formula, space group, system, method, remark, result, experimental value
Pb2Ge2C, Cm, -, RPBE, -, calculated band gap 0.00 eV, -
InAlO3, P63/mmc, -, GGA-PBE, -, density 5.603 g/cm³; mean distance to the nearest neighbour 1.958 Å; lattice constant a 3.286 Å; lattice constant c 12.03 Å; mean distance from the Al site to its 5 nearest neighbours 1.898 Å, -
VTi2NiSi4, Pm, on the lattice of ZrTi2NiSi4, GGA-PBE, "doubtful: the average over energy may be far from the value at the Fermi level itself, and can even change the other way", density of states within about 0.2 eV of the Fermi level 0.654 states/eV per atom, -
ZnHgI₄, P4̄m2, -2.4% equibiaxial strain in (001), PBE+D3(BJ), -, "energy relative to the unstrained cell 3.998 meV/atom; mean in-plane stress, positive in tension -0.735 GPa", -
NaScMn4As4, C2/m, -, MACE-MPA-0 (machine-learned potential), -, shear modulus (Hill average) 26.86 GPa; Young's modulus (Hill average) 71.17 GPa; Poisson's ratio (Hill average) 0.325; longitudinal speed of sound in a polycrystal 4.184 km/s; transverse speed of sound in a polycrystal 2.132 km/s; elastic Debye temperature 279.4 K, -
SnZrTaSe₆, -, two-dimensional (2D) nanosheet, DFT-LDA, -, calculated band gap 0.00 eV, -
SnZrSSe3, -, sheet, HSE, -, electron affinity 5.94 eV, -
Cd₄HgTe₅, Cm, -, DFT-LDA, -, calculated band gap 0.17 eV, "Cd4HgTe5 (alloy, F-43m): band gap = 1.05 eV (300 K, optical transmission)"